MgSb2P2O10 [P1, triclinic]
functional: r²SCAN
calculated widest gap near the Fermi level: 3.085 eV
calculated gap between filled and empty levels: 3.085 eV

Zn2SnSi2O8 [C2/m]
functional: DD-RSH-CAM
calculated widest gap near the Fermi level: 5.678 eV
calculated gap between filled and empty levels: 5.678 eV

CaSnO3 [R-3], Y substituting for Ca, 1 in 8
functional: HSE
calculated widest gap near the Fermi level: 4.409 eV
calculated gap between filled and empty levels: 0.000 eV
measured: undoped CaSnO3 (R-3): band gap = 4.4 eV (powder, optical absorption)

Zn2HfO4 [Pbam, orthorhombic]
functional: HSE
calculated widest gap near the Fermi level: 4.435 eV
calculated gap between filled and empty levels: 4.435 eV

In2Ga2SSe3 [P1, triclinic]
functional: HSE06+D3(BJ)
calculated widest gap near the Fermi level: 1.370 eV
calculated gap between filled and empty levels: 1.370 eV

MnCO3 (manganous carbonate) [P2/c, monoclinic]
functional: HSE
remark: not the ground state
calculated widest gap near the Fermi level: 4.767 eV
calculated gap between filled and empty levels: 4.767 eV
largest spin moment on one atom: 4.460 μB
measured: MnCO3 (calcite, R-3c): ordered moment = 5 μB (for Mn)

MgLa2GeO6 [R-3, rhombohedral], Eu-on-La substitution, 1 in 6
functional: HSE
calculated widest gap near the Fermi level: 3.569 eV
calculated gap between filled and empty levels: 2.433 eV
net spin moment of the cell: 6 μB
largest spin moment on one atom: 5.969 μB

Sc3InS6 [R3, rhombohedral], As-on-S substitution (site 2 of 2), 4.17% As
functional: HSE
calculated widest gap near the Fermi level: 1.321 eV
calculated gap between filled and empty levels: 1.321 eV
net spin moment of the cell: 1 μB
largest spin moment on one atom: 0.455 μB

MgZn5SSe5 [Pm], I substituting for Se (site 5 of 5), 1 in 10
functional: r²SCAN
calculated widest gap near the Fermi level: 1.979 eV
calculated gap between filled and empty levels: 0.000 eV

MgZn3Se3Te [P3m1]
functional: r²SCAN0
calculated widest gap near the Fermi level: 2.457 eV
calculated gap between filled and empty levels: 2.457 eV

hexagonal digallium trisulfide, Na-on-Ga substitution (site 2 of 2), 1 in 12
functional: HSE
calculated widest gap near the Fermi level: 2.762 eV
calculated gap between filled and empty levels: 2.762 eV
measured: undoped Ga2S3 (Cc): band gap = 3.4 eV

Cs2CdS2 [Ibam, orthorhombic], Cl-on-S substitution, 1 in 12
functional: HSE
calculated widest gap near the Fermi level: 1.651 eV
calculated gap between filled and empty levels: 0.910 eV
net spin moment of the cell: 1 μB
largest spin moment on one atom: 0.177 μB

t-elemental selenium, substitutional Mg, 1.85% Mg
functional: LDA
calculated widest gap near the Fermi level: 0.573 eV
calculated gap between filled and empty levels: 0.573 eV
measured: undoped Se (hexagonal selenium, P3121): band gap = 1.8 eV (quoted experimental value)

HgZn3S4 [P-43m, cubic], In-on-Hg substitution, 1 in 4
functional: HSE
calculated widest gap near the Fermi level: 2.265 eV
calculated gap between filled and empty levels: 0.000 eV

1T-platinum disulphide, Te-on-Pt substitution, 1 in 9
functional: RS-DDH
calculated widest gap near the Fermi level: 0.301 eV
calculated gap between filled and empty levels: 0.286 eV
measured: undoped PtS2 (P-3m1): band gap = 0.95 eV (layer-type structure)

LiTl2SbCl6 [C2/m, monoclinic], Sn-on-Sb substitution, 1 in 4
functional: HSE06+SOC
calculated widest gap near the Fermi level: 1.518 eV
calculated gap between filled and empty levels: 0.952 eV
net spin moment of the cell: 1 μB
largest spin moment on one atom: 0.365 μB
largest orbital moment on one atom, in size: 0.001 μB

BaLaNO [Pca2_1, orthorhombic]
functional: GGA-PBEsol
calculated widest gap near the Fermi level: 0.991 eV
calculated gap between filled and empty levels: 0.991 eV

Cd3In2GeO8 [Cm, monoclinic], neutral O vacancy defect (site 7 of 8), 28-atom cell
functional: HSE12
calculated widest gap near the Fermi level: 1.886 eV
calculated gap between filled and empty levels: 1.886 eV

InGa3TeS3 [P3m1], Zn substituting for Ga (site 1 of 3), 1 in 12
functional: B3PW91
remark: doubtful: the k-mesh, or the interpolation on it, may be too coarse
calculated widest gap near the Fermi level: 1.302 eV
net spin moment of the cell: 0.500 μB
largest spin moment on one atom: 0.109 μB

cotunnite-type calcium difluoride, neutral interstitial H atom, 24-atom cell
functional: HSE
calculated widest gap near the Fermi level: 4.378 eV
calculated gap between filled and empty levels: 4.378 eV
net spin moment of the cell: 1 μB
measured: undoped CaF2 (fluorite, Fm-3m): band gap = 12.0 eV

LuScO3 (lutetium scandium oxide) [P6_3/mmc, hexagonal], La-on-Sc substitution, 1 in 6
functional: HSE
calculated widest gap near the Fermi level: 4.760 eV
calculated gap between filled and empty levels: 4.760 eV

Sn3S3Se2Te [P1]
functional: HSE06+D3(BJ)
calculated widest gap near the Fermi level: 0.548 eV
calculated gap between filled and empty levels: 0.548 eV

LaIn2BiSe4 [P2/m, monoclinic], neutral Se vacancy defect (next to 2 Bi, 3 In and 1 La), 32-atom cell
functional: HSE
calculated widest gap near the Fermi level: 1.004 eV
calculated gap between filled and empty levels: 1.004 eV

K2Li4AsSb [Pmm2, orthorhombic], Ba-on-K substitution (site 2 of 2), 1 in 8
functional: DD-r²SCANH
calculated widest gap near the Fermi level: 0.956 eV
calculated gap between filled and empty levels: 0.472 eV
net spin moment of the cell: 1 μB
largest spin moment on one atom: 0.188 μB

GeI2 (germanium(II) iodide) [P6_3mc, hexagonal]
functional: B3PW91
calculated widest gap near the Fermi level: 2.979 eV
calculated gap between filled and empty levels: 2.979 eV
measured: GeI2 (P-3m1): band gap = 2.59 eV (optical measurement)

Ag2MnCl5 [P1, triclinic], neutral Mn antisite on the Ag site (4-fold site), 32-atom cell
functional: r²SCAN
remark: doubtful
calculated widest gap near the Fermi level: 0.912 eV

Sc2In3AlN6 [P31m, trigonal]
functional: MS2
calculated widest gap near the Fermi level: 1.445 eV
calculated gap between filled and empty levels: 1.445 eV

B5N3PAs [Imm2, orthorhombic]
functional: CAM-B3LYP
calculated widest gap near the Fermi level: 4.371 eV
calculated gap between filled and empty levels: 4.371 eV

ZrSn4S10, 2D sheet
functional: HISS
calculated widest gap near the Fermi level: 2.213 eV
calculated gap between filled and empty levels: 2.213 eV

Ba4N2HI [R-3m, rhombohedral], Cl-on-I substitution, 1 in 4
functional: r²SCAN
calculated widest gap near the Fermi level: 1.335 eV
calculated gap between filled and empty levels: 1.335 eV

orthorhombic silicon(IV) selenide [Ibam, orthorhombic], Re-on-Si substitution, 1 in 16
functional: evGW0@r²SCAN
calculated widest gap near the Fermi level: 1.564 eV
calculated gap between filled and empty levels: 1.564 eV
measured: undoped SiSe2 (phase not stated): band gap = 2.4 eV

BaGdCl5 [C2/c, monoclinic]
functional: HSE
calculated widest gap near the Fermi level: 5.239 eV
calculated gap between filled and empty levels: 5.239 eV
largest spin moment on one atom: 7.003 μB